Computed values

| formula | symmetry | case | functional | remark | result | observed |
|---|---|---|---|---|---|---|
| SrIn2O4 | Ama2 | +1.5% biaxial strain in the (001) plane | r2SCAN | - | mean electron mass 0.33 m_e | - |
| ZrTl6 | Fm-3m | - | PBEsol | - | bulk modulus 52 GPa | - |
| InGa2TeSe2 | P3m1 | +1% biaxial strain in the (0001) plane | PET-OMAD-S+D3(BJ) (machine-learned potential) | - | energy relative to the unstrained cell 1.496 meV/atom; mean in-plane stress, positive in tension 0.896 GPa | - |
| spinel Mg2GeO4 | - | at 10 GPa | WC | - | mean electron mass 0.33 m_e | - |
| ordered Si0.5Ge0.5 | P-4m2, #115 | +1% biaxial strain in the (100) plane | PET-OMat-S (machine-learned potential) | - | volume 22.3 Å³/atom | - |
| SrPbF6 | R-3, #148 | - | PBEsol | - | volume 13.5 Å³/atom | SrPbF6 (P42/mmc): volume 15.20 Å³/atom (diffraction) |
| Ag3Zn2F7 | I4/mmm, #139 | at 16 GPa | PBEsol | - | mean electron mass 0.40 m_e | - |
| SrAu2GaAl | I-4m2, #119 | - | HSE06 | doubtful: it includes the strain energy of another functional's geometry | energy of formation -0.60 eV/atom | - |
| TiWNiAl5 | P2 | -1.5% uniaxial strain along [010] | PET-OMat-S (machine-learned potential) | - | volume 14.6 Å³/atom | - |
| LiCo2IO6 | R3, #146 | +1.5% biaxial strain in the (10-10) plane | N12-SX | - | theoretical smallest direct gap 2.536 eV | - |
| AlMo2Mn | F-43m, #216 | - | AM05 | not the ground state | net moment 0.47 μB/atom | - |
| UNi2P2 | I4/mmm, #139 | +2.25% uniaxial strain along [110], other dimensions held | HSE06 | - | net moment 0.50 μB/atom | - |
| Rh5Ni | Cmmm, #65 | - | SevenNet-0 (machine-learned potential) | without LO-TO splitting | top optical phonon 216 cm-1 | - |
| Co2RuSi2 | R3m | on the lattice of Co2NiSi2 | PBEsol | - | mean distance to the nearest neighbour 2.257 Å; mean distance from the Ru site to its 14 nearest neighbours 2.589 Å | - |
| rhombohedral BiAlO3 | - | +2.4% uniaxial strain along [11-20] | LDA | - | theoretical band gap 2.84 eV | - |
| Cd6S2SeTe3 | Cm, #8 | -1% biaxial strain in the (001) plane | r2SCAN | - | longest distance from Te to its first shell of neighbours 2.872 Å; strain normal to the (001) plane 1.278 % | - |
| Mg5MnS6 | C2/m, #12 | - | TASK | - | hole mass (harmonic mean over directions) 0.661 m_e; largest spin moment on one atom 4.557 μB | - |
| AlB2-type CrB2 | - | - | LAK | - | net moment 0.72 μB/atom | - |
| AlH3 | R-3c, #167 | at 15 GPa | vdW-DF-C09 | - | volume 6.5 Å³/atom | AlH3 (Pnnm) at ambient pressure: volume 9.52 Å³/atom (293 K, diffraction) |
| ordered AlP0.5As0.5 | Pmn21, #31 | -1.2% uniaxial strain along [010] | GW (G0W0 from HSE06) | - | theoretical band gap 2.44 eV | - |
| Cd8Al | I4/mmm, #139 | - | mBEEF | - | theoretical band gap 0.00 eV | - |
| ReNi5Al | P4/mmm | on the lattice of MnNi5Al | LDA | - | density of states within about 0.4 eV of the Fermi level 0.871 states/eV per atom | - |
| La3PtGa5 | P-62m, #189 | - | PBEsol | - | density of states within about 0.2 eV of the Fermi level 0.533 states/eV per atom | - |
| FeNb2O6 | P42/mnm, #136 | - | CHGNet 0.3.0 (machine-learned potential) | - | volume 12.1 Å³/atom | FeNb2O6 (Pbcn): volume 11.47 Å³/atom (diffraction) |